DFT results

compound	symmetry	experimental value	theory	remark	formation energy per atom [eV/atom]
Au1 Co1 Sb4	C2/m	-	rev-vdW-DF2	-	0.1
rock-salt strontium oxide	-	formation enthalpy = -592 kJ/mol (298 K, Kubaschewski thermochemical tables)	r²SCAN	-	-3.0
CrAs	P63/mmc	-	r²SCAN	-	-0.4
Au2 B3	P6$_{3}$/mmc	-	GGA-PBE	-	0.7
Ge1 O8 Si1 Sn2	Immm	-	r²SCAN	doubtful: it includes the strain energy of another functional's geometry	-2.0
Co2 Er4 Ge4 In1	C2/m	-	GGA-PBE	-	-0.7
N8 Pb1 Si5	I$\bar{4}$	-	GGA-PBEsol	doubtful: it includes the strain energy of another functional's geometry	-0.7
Ag7 Pd1	Pmm2	-	MACE-MPA-0 (machine-learned potential)	-	0.0
Ag1 Au1 Mg2 Zn2	P$\bar{6}$m2	-	GGA-PBEsol	doubtful: it includes the strain energy of another functional's geometry	-0.3
Ge1 Hf4 O16 Si2 Ti1	P$\bar{4}$m2	-	LDA	-	-3.5
As1 Ga1 In1 P1	P$\bar{4}$m2	-	GGA-PBE	-	-0.3
C1 Ge1 Pb2	R3m	-	GGA-PBEsol	-	0.4